{"compound": "Zn₃PbSn₂P₆", "space_group": "P-4m2", "method": "PBE", "remark": "without LO-TO splitting", "highest phonon wavenumber at q = 0 (without LO–TO splitting) [1/cm]": 339}
{"compound": "δ-niobium(III) nitride", "method": "PBE", "remark": "without LO-TO splitting", "highest phonon wavenumber at q = 0 (without LO–TO splitting) [1/cm]": 379}
{"compound": "ordered Ge₀.₅Si₀.₅O₂", "space_group": "Cmmm", "method": "PBEsol", "remark": "without LO-TO splitting", "highest phonon wavenumber at q = 0 (without LO–TO splitting) [1/cm]": 871}
{"compound": "LaHg₂", "space_group": "P6/mmm", "system": "under biaxial strain of -3% in the (0001) plane, other dimensions fixed", "method": "PBEsol", "remark": "without LO-TO splitting", "highest phonon wavenumber at q = 0 (without LO–TO splitting) [1/cm]": 141}
{"compound": "YTe", "space_group": "Fm-3m", "system": "on the lattice of LaTe", "method": "PBE", "remark": "without LO-TO splitting", "highest phonon wavenumber at q = 0 (without LO–TO splitting) [1/cm]": 114}
{"compound": "BaPbTi2O6", "space_group": "Fm-3m", "method": "PBEsol", "remark": "without LO-TO splitting", "highest phonon wavenumber at q = 0 (without LO–TO splitting) [1/cm]": 766}
{"compound": "RbKAl₂Cl₈", "space_group": "Cmmm", "method": "SevenNet-0 (machine-learned potential)", "remark": "without LO-TO splitting", "highest phonon wavenumber at q = 0 (without LO–TO splitting) [1/cm]": 441}
{"compound": "vanadium monohydride", "space_group": "Fm-3m", "system": "using the NiH cell parameters", "method": "PBEsol", "remark": "without LO-TO splitting", "highest phonon wavenumber at q = 0 (without LO–TO splitting) [1/cm]": 1377}
{"compound": "Sr₂CrCoO₆", "space_group": "P4/mmm", "method": "PET-OMat-S (machine-learned potential)", "remark": "without LO-TO splitting", "highest phonon wavenumber at q = 0 (without LO–TO splitting) [1/cm]": 512}
{"compound": "HfMoN₂", "space_group": "P-3m1", "method": "PET-OMat-S (machine-learned potential)", "remark": "without LO-TO splitting", "highest phonon wavenumber at q = 0 (without LO–TO splitting) [1/cm]": 505}
{"compound": "Na₂TaNbO₆", "space_group": "P4/m", "method": "MACE-MPA-0 (machine-learned potential)", "remark": "without LO-TO splitting", "highest phonon wavenumber at q = 0 (without LO–TO splitting) [1/cm]": 880}
{"compound": "RbCd₂AsTe", "space_group": "I-4m2", "method": "PBE", "remark": "without LO-TO splitting", "highest phonon wavenumber at q = 0 (without LO–TO splitting) [1/cm]": 171}
{"compound": "SrCd2As2", "space_group": "P-3m1", "system": "on the lattice of SrCd2P2", "method": "SevenNet-l3i5 (machine-learned potential)", "remark": "without LO-TO splitting", "highest phonon wavenumber at q = 0 (without LO–TO splitting) [1/cm]": 168}
{"compound": "3R-tungsten(IV) sulfide", "system": "under +1.2% shear between [1-100] and [0001]", "method": "PET-OMAD-S+D3(BJ) (machine-learned potential)", "remark": "without LO-TO splitting", "highest phonon wavenumber at q = 0 (without LO–TO splitting) [1/cm]": 433, "experiment": "unstrained WS2 (P63/mmc): highest zone-centre phonon = 438.3 cm⁻¹ (powder, 300 K, infrared reflectance)"}
{"compound": "titanium disulphide", "space_group": "P-3m1", "method": "rev-vdW-DF2", "remark": "without LO-TO splitting", "highest phonon wavenumber at q = 0 (without LO–TO splitting) [1/cm]": 367}
{"compound": "GaAlN2", "space_group": "P3m1", "system": "+1% biaxial strain in the (0001) plane", "method": "PBEsol", "remark": "without LO-TO splitting", "highest phonon wavenumber at q = 0 (without LO–TO splitting) [1/cm]": 692}
{"compound": "In₃PAs₂", "space_group": "I-4m2", "system": "(001) plane strained biaxially by +3%", "method": "PBEsol", "remark": "without LO-TO splitting", "highest phonon wavenumber at q = 0 (without LO–TO splitting) [1/cm]": 284}
{"compound": "CsSnI₂Br", "space_group": "P4/mmm", "system": "(001) plane strained biaxially by +1.6%", "method": "MACE-MPA-0+D3(BJ) (machine-learned potential)", "remark": "without LO-TO splitting", "highest phonon wavenumber at q = 0 (without LO–TO splitting) [1/cm]": 55}
{"compound": "zircon-type YAsO4", "space_group": "I41/amd", "system": "+1.6% uniaxial strain along [100], other dimensions held", "method": "PBE", "remark": "without LO-TO splitting", "highest phonon wavenumber at q = 0 (without LO–TO splitting) [1/cm]": 825, "experiment": "unstrained YAsO4 (I41/amd): highest zone-centre phonon = 888 cm⁻¹ (powder, Raman)"}
{"compound": "cubic Laves phase ZrZn₂", "method": "r²SCAN+SOC", "remark": "without LO-TO splitting", "highest phonon wavenumber at q = 0 (without LO–TO splitting) [1/cm]": 268}
{"compound": "Sr2HfZrO6", "space_group": "Amm2", "method": "SevenNet-l3i5 (machine-learned potential)", "remark": "without LO-TO splitting", "highest phonon wavenumber at q = 0 (without LO–TO splitting) [1/cm]": 747}
{"compound": "TiNbN₂", "space_group": "C2/m", "method": "PET-MAD-S 1.6 (machine-learned potential)", "remark": "without LO-TO splitting", "highest phonon wavenumber at q = 0 (without LO–TO splitting) [1/cm]": 606}
{"compound": "Sn₂Zn₂Se₃Te", "space_group": "Pmmm", "method": "PET-OMat-S (machine-learned potential)", "remark": "without LO-TO splitting", "highest phonon wavenumber at q = 0 (without LO–TO splitting) [1/cm]": 135}
{"compound": "zinc blende cadmium(II) selenide", "space_group": "F-43m", "system": "(111) plane strained biaxially by +1.5%", "method": "PBEsol", "remark": "without LO-TO splitting", "highest phonon wavenumber at q = 0 (without LO–TO splitting) [1/cm]": 164, "experiment": "unstrained CdSe (zincblende, F-43m): zone-centre TO phonon = 169 cm⁻¹ (300 K)"}
{"compound": "zinc-blende CdS", "space_group": "F-43m", "method": "PBE+D3(BJ)", "remark": "without LO-TO splitting", "highest phonon wavenumber at q = 0 (without LO–TO splitting) [1/cm]": 233, "experiment": "CdS (F-43m): highest zone-centre phonon = 246 cm⁻¹ (film, 4.1 nm, 100 K, in situ resonant Raman)"}
{"compound": "TaSi3Ge4", "space_group": "P-43m", "method": "PBE", "remark": "without LO-TO splitting", "highest phonon wavenumber at q = 0 (without LO–TO splitting) [1/cm]": 348}
{"compound": "KSrCO₃F", "space_group": "P-6m2", "system": "+0.75% [0001] uniaxial strain", "method": "r2SCAN", "remark": "without LO-TO splitting", "highest phonon wavenumber at q = 0 (without LO–TO splitting) [1/cm]": 1441}
{"compound": "WZrS₄", "space_group": "P-6m2", "method": "LDA", "remark": "without LO-TO splitting", "highest phonon wavenumber at q = 0 (without LO–TO splitting) [1/cm]": 418}
{"compound": "MgSiO3", "space_group": "R3c", "system": "-3% uniaxial strain along [0001]", "method": "PBE", "remark": "without LO-TO splitting", "highest phonon wavenumber at q = 0 (without LO–TO splitting) [1/cm]": 834, "experiment": "unstrained MgSiO3 (R-3): highest zone-centre phonon = 802 cm⁻¹ (powder, 293 K, Raman spectroscopy)"}
{"compound": "CaGaGeH", "space_group": "P3m1", "system": "(0001) plane strained biaxially by +1%", "method": "r2SCAN", "remark": "without LO-TO splitting", "highest phonon wavenumber at q = 0 (without LO–TO splitting) [1/cm]": 1254}
{"compound": "CaHgSnSe3", "space_group": "P-6", "method": "PBE", "remark": "without LO-TO splitting", "highest phonon wavenumber at q = 0 (without LO–TO splitting) [1/cm]": 239}
{"compound": "Ni₂ZnGe", "space_group": "Fm-3m", "system": "3 GPa", "method": "PBE", "remark": "without LO-TO splitting", "highest phonon wavenumber at q = 0 (without LO–TO splitting) [1/cm]": 214}